We ran r²SCAN+D3(BJ) on monoclinic C₆N₆O₃ (space group P2₁, No. 4) and found that its a is 5.835 Å, its cell length b is 7.590 Å, its lattice parameter c is 9.090 Å, its volumetric mass density is 1.767 g/cm^3, its average nearest-neighbor distance is 1.257 Å and its β (conventional cell) is 107.7 °. In experiments on it, a = 6.093, b = 7.504, c = 9.297 Å (293 K, on the paper's own axes).
We ran PET-MAD-S 1.6 (machine-learned potential) on monoclinic K₃BSb₂ (space group C2/c, No. 15) and found that its lowest optical phonon frequency at Γ (imaginary shown as negative) is 42.42 cm⁻¹.
We ran HSE on monoclinic Cr₅NiTe₈ (space group P2/m, No. 10) (remark: doubtful) and found that its largest single-site spin moment (m_max) is 3.494 μB.
When hexagonal Mn₃GeN₂ (space group P6₃/mmc, No. 194) is calculated with r²SCAN, the heat of formation is -0.37 eV per atom.
We ran RPA@r²SCAN on Br (space group I4/mmm) (remark: doubtful: it includes the strain energy of another functional's geometry) and found that its ΔE (vs. Cmce phase) is 313.9 meV atom⁻¹.
We ran rMS-RPBEl on hexagonal W₃Te₄ (space group P6₃/m, No. 176) (remark: doubtful: it includes the strain energy of another functional's geometry) and found that its heat of formation is 0.27 eV per atom.
We ran SevenNet-l3i5 (machine-learned potential) on rhombohedral Zr₄C₂AsO (space group R3̄m, No. 166) and found that its C44 is 67.17 GPa, its ν_VRH is 0.342, its longitudinal sound speed in the polycrystalline material is 6.459 km/s, its polycrystalline transverse sound velocity is 3.165 km/s and its elastic-constant Debye temperature TD is 430.9 K.
When tetragonal Ru₄Co₃ (space group I4/mmm, No. 139) is calculated with r²SCAN, the cell volume per atom is 12.6 Å³ per atom.
When MgMnSe2 (space group P4/mmm) is calculated with r²SCAN+SOC (remark: not the ground state), the near-Fermi-level density of states (DOS, window half-width ≈ 0.4 eV) is 0.059 states/eV per atom, the largest single-site spin moment (m_max) is 4.468 μB and the largest single-atom μ_orb (magnitude) is 0.006 μB.
When monoclinic Ta₂CoAl₄ (space group Cm, No. 8) is calculated with HSE12s, the near-Fermi-level density of states (DOS, window half-width ≈ 0.2 eV) is 0.226 states/eV per atom, the electron spin polarization in an energy window around EF is 13.52 % and the largest single-site spin moment (m_max) is 1.970 μB.
We ran HISS on tetragonal MnRu₄Pb₃ (space group I4/mmm, No. 139) (+1.6% biaxial strain in the (001) plane) and found that its near-Fermi-level density of states (DOS, window half-width ≈ 0.4 eV) is 0.319 states/eV per atom and its largest single-site spin moment (m_max) is 4.479 μB.
We ran GGA-PBEsol on monoclinic Sr₂TeSeV₄O₁₆ (space group C2/m, No. 12) (at 4.5 GPa) and found that its cell volume per atom is 13.6 Å³ per atom.